First-principles data

orthorhombic GeS [No. 62] by LDA -> theoretical smallest direct gap 1.074 eV [measured: smallest direct gap 1.6 eV (single crystal, room-temperature absorption)]
C4SiTa3 [No. 215], +1.5% shear strain between [001] and [110] by PBEsol -> mean distance to the nearest neighbour 1.975 Å, shortest distance from Ta to its first shell of neighbours 2.077 Å, longest distance from Ta to its first shell of neighbours 2.087 Å
ordered W0.5Mo0.5N [No. 164] by r²SCAN -> density of states within about 0.2 eV of the Fermi level 0.426 states/eV per atom, mean Fermi velocity 7.614 10⁵ m/s
Ga3AlB2P6 [Cm] by PBE -> lattice constant a 6.342 Å, lattice constant b 11.00 Å, lattice constant c 6.374 Å, density 3.510 g/cm³, mean distance to the nearest neighbour 2.143 Å, β of the conventional cell 109.3 °
HfO4Si [No. 46] by HSE06@PBE -> theoretical smallest direct gap 6.132 eV
ZnSnN2 [P-6m2] by rev-vdW-DF2 -> density of states within about 0.2 eV of the Fermi level 0.222 states/eV per atom
Ge2N4Si [No. 6], +3% biaxial strain in the (001) plane by SevenNet-l3i5+D3(BJ) (machine-learned potential) -> volume 12 Å³/atom
AgGaOSe [No. 25], at 2 GPa by PBE+D3(BJ) (remark: doubtful) -> mean Fermi velocity 6.018 10⁵ m/s
CoNi3Si4 [No. 6], +3% shear strain between [100] and [010] by PBE -> mean distance to the nearest neighbour 2.278 Å, shortest distance from Co to its first shell of neighbours 2.265 Å, longest distance from Co to its first shell of neighbours 2.386 Å
ordered Zr0.5Hf0.5O2 [No. 119] by PBE -> formation energy -3.5 eV/atom
AlFe2V [No. 225], -4.5% uniaxial strain along [001], other dimensions held by PET-OMat-S (machine-learned potential) -> lowest optical phonon at the zone centre (negative if imaginary) 254.4 cm⁻¹
Ga2Ni2ScTa [No. 26] by r²SCAN+rVV10 (remark: doubtful: it includes the strain energy of another functional's geometry) -> formation energy -0.5 eV/atom
ScB3N4 [P-6m2], on the lattice of AlB3N4 by rVV10 -> density of states within about 0.2 eV of the Fermi level 0.130 states/eV per atom
Cl2Mn [No. 12], +2.4% biaxial strain in the (001) plane by HSE06 -> magnetic moment 0.0 μB/atom
AlP3Sc2 [No. 187] by PBE -> formation energy -1.0 eV/atom
epsilon-FeSi [P213] by CHGNet 0.3.0 (machine-learned potential) -> shear modulus (Hill average) 29.95 GPa, Young's modulus (Hill average) 81.54 GPa, elastic constant C11 125.3 GPa, elastic constant C12 84.49 GPa, elastic constant C44 38.75 GPa, Poisson's ratio (Hill average) 0.361 [measured: shear modulus 116.5 GPa (ultrasonic interferometry with synchrotron X-rays), Young's modulus 312 GPa (polycrystal, 273 K, flexural resonance), C11 316.7 GPa (single crystal, 300 K), C12 105.8 GPa (single crystal, 6.5 K, ultrasonic pulse-echo), C44 125.2 GPa (single crystal, 300 K)]
wurtzite GaSb by PET-MAD-S 1.6 (machine-learned potential) (remark: without LO-TO splitting) -> highest zone-center phonon 222 cm-1 [measured: GaSb (F-43m): highest zone-centre phonon 226 cm⁻¹ (by Raman scattering, on a bulk sample)]
RuNiSi2 [P4/mmm], at 6 GPa by PW91 -> density of states within about 0.2 eV of the Fermi level 0.317 states/eV per atom, mean Fermi velocity 4.970 10⁵ m/s
K2AuAs [Cmcm], +1% biaxial strain in the (001) plane by PBEsol (remark: doubtful) -> mean electronic relative permittivity 7.748, long-wavelength refractive index (mean over directions) 2.784
Cd2STe [P-4m2] by LDA (remark: without LO-TO splitting) -> highest zone-center phonon 270 cm-1
Si5Sn [No. 156], +1.2% biaxial strain in the (0001) plane by PET-OMAD-S (machine-learned potential) -> lowest optical phonon at the zone centre (negative if imaginary) 58.65 cm⁻¹
O3TiY [No. 221] by TPSS -> volume 12 Å³/atom [measured: O3TiY (Pnma): volume 11.47 Å³/atom (127 K, diffraction)]
cubic S2Ti by SevenNet-0 (machine-learned potential) -> formation energy -1.3 eV/atom [measured: S2Ti (P-3m1): formation enthalpy -400.8 kJ/mol (298.15 K)]
GeHfP4Sn2 [No. 8] by r²SCAN (remark: doubtful) -> hole mass (harmonic mean over directions) 0.872 m_e
MgSnO3 [C2/m] by SevenNet-l3i5 (machine-learned potential) -> formation energy -2.0 eV/atom
GeSiO4 [F-43m] by revPBE -> volume 20 Å³/atom
CuF4Tl [No. 166] by r²SCAN -> magnetic moment 0.1 μB/atom
Ni2Si2Y [No. 139] by PBE (remark: doubtful: it includes the strain energy of another functional's geometry) -> formation energy -0.9 eV/atom
CrN7Ti5Zr [No. 107], +2.4% shear strain between [001] and [100] by PBEsol -> magnetic moment 0.1 μB/atom
ordered Sn0.5Si0.5C [No. 186] by PBEsol -> hole mass (harmonic mean over directions) 0.481 m_e, shear modulus (Hill average) 114.3 GPa, Young's modulus (Hill average) 280.3 GPa, elastic constant C11 334.1 GPa, elastic constant C12 96.06 GPa
IrLaO4Rb [No. 107], +2% biaxial strain in the (100) plane, other dimensions held by PBE -> density of states within about 0.2 eV of the Fermi level 0.564 states/eV per atom, energy relative to the unstrained cell 8.145 meV/atom, mean in-plane stress, positive in tension 4.750 GPa
ordered In0.5Al0.5P0.5As0.5 [No. 156], +1% biaxial strain in the (0001) plane by RPBE -> theoretical band gap 1.0 eV